When Ti3Mo5 (P4/mmm) is calculated with r2SCAN, the volumetric mass density is 8.248 g/cm³, the mean distance to the closest neighbouring atom is 2.693 Å, the lattice parameter a is 3.142 Å, the lattice parameter c is 12.71 Å and the ⟨d⟩ from the Mo site to its 14 NNs is 2.909 Å.
When InGa4N2As3 (R3m) is calculated with PET-OMat-S (machine-learned potential), the shear modulus (VRH average) is 25.85 GPa, the VRH Young's modulus is 69.06 GPa, the single-crystal elastic constant C11 is 93.20 GPa, the single-crystal elastic constant C12 is 57.47 GPa, the single-crystal elastic constant C13 is 44.81 GPa and the single-crystal elastic constant C33 is 160.8 GPa.
When hexagonal WSi2 (P6222) (-1% uniaxial strain along [0001]) is calculated with PBEsol, the volume per atom is 13 Å^3/atom. Experiment gives unstrained WSi2 (I4/mmm) a volume of 13.48 Å³/atom (diffraction).
When matlockite-type BaFI is calculated with TPSS (remark: doubtful), the directionally averaged hole effective mass (harmonic mean) is 0.902 mₑ.
We ran LDA on Cs3TaO4 (I-42m) and found that its volume per atom is 25 Å^3/atom.
We ran PBEsol on V3Ni (Pm-3n) (lattice fixed to that of V3Ir) and found that its mean distance to the closest neighbouring atom is 2.439 Å and its ⟨d⟩ from the Ni site to its 12 NNs is 2.649 Å.
We ran PBEsol on Ru4Pd4Ni (I4/mmm) (uniaxial [001] strain of +2%) and found that its calculated bandgap energy is 0.0 eV.
We ran HSE06 on Gd3SbO3 (C2/m) (at 10 GPa) (remark: not the ground state) and found that its calculated bandgap energy is 1.0 eV.
When MnAl (Pm-3m) ((001)-plane biaxial strain: +2.4%) is calculated with MN12-SX, the calculated bandgap energy is 0.0 eV.
When Li4CdN2 (C2/m) (under biaxial strain of +2.4% in the (0001) plane, other dimensions fixed) is calculated with HSE06+BSE, the binding energy of the first direct exciton is 0.268 eV.
When Rb2MgH4 (I4/mmm) is calculated with r2SCAN, the E_form is -0.3 eV atom⁻¹.
When LiCd2InSe4 (I-42m) ((001)-plane biaxial strain: +1.5%) is calculated with HSE06, the lattice parameter a is 6.170 Å, the lattice parameter c is 11.76 Å, the volumetric mass density is 4.914 g/cm³, the mean distance to the closest neighbouring atom is 2.611 Å, the min. Li–1NN distance is 2.590 Å and the largest Li–ligand distance in the first coordination shell is 2.590 Å.
When 4H-ZnS ((11-20)-plane biaxial strain: -0.5%) is calculated with r2SCAN, the strong-absorption onset (α = 10 μm⁻¹) is 4.209 eV, the reflectance at 589 nm is 18.12 %, the optical constant n at 589 nm is 2.483, the k (589 nm) is 0.000, the optical constant n at 193 nm is 2.982 and the k (193 nm) is 1.929. As measured, unstrained ZnS (phase not stated) has a refractive index of 2.37 (bulk value).
We ran LDA on ordered SrMg0.5Cd1.5 (Cm) and found that its volume per atom is 27 Å^3/atom.
When Pt5Pd7 (Cm) is calculated with EAM (force field) (remark: without LO-TO splitting), the highest phonon wavenumber at q = 0 (without LO–TO splitting) is 206 cm^-1.
We ran EAM (force field) on FeCoPdNi (P2/m) (remark: without LO-TO splitting) and found that its highest phonon wavenumber at q = 0 (without LO–TO splitting) is 286 cm^-1.
We ran vdW-DF2 on RuNi2Cu2 (Imm2) (remark: doubtful: it includes the strain energy of another functional's geometry) and found that its E_form is 0.2 eV atom⁻¹.
When Y4SnTe4 (C2/m) is calculated with PBEsol, the E_form is -1.3 eV atom⁻¹.
When C22H8NiO6S12 (P21/c) (at 3 GPa) is calculated with DD-RSH-CAM, the calculated bandgap energy is 1.0 eV.
We ran r2SCAN+rVV10 on Sc2Te (P-3m1) and found that its volume per atom is 26 Å^3/atom.
We ran PBEsol on A15 Nb3Sn (Pm-3n) (+2% biaxial strain in the (001) plane) (remark: doubtful) and found that its energy relative to the unstrained structure is 6.821 meV/atom.
We ran HSE06 on ordered PtIn0.75Al0.25 (I4/mmm) and found that its electronic DOS in a window of about ±0.2 eV centered on the Fermi energy is 0.263 states/eV per atom.
We ran vdW-DF2 on KNi2IO6 (R3) (remark: not the ground state) and found that its max. atomic spin moment m_s is 1.540 μ_B.
When ordered Hf2.5Zr0.5S (C2) is calculated with r2SCAN, the electronic DOS in a window of about ±0.2 eV centered on the Fermi energy is 0.615 states/eV per atom.